DFT results

BaZrN$_{2}$ (P4/nmm)
functional: HSE06
calculated minimum direct band gap: 2.07 eV
experiment: smallest direct gap 1.99 eV (298 K, diffuse reflectance)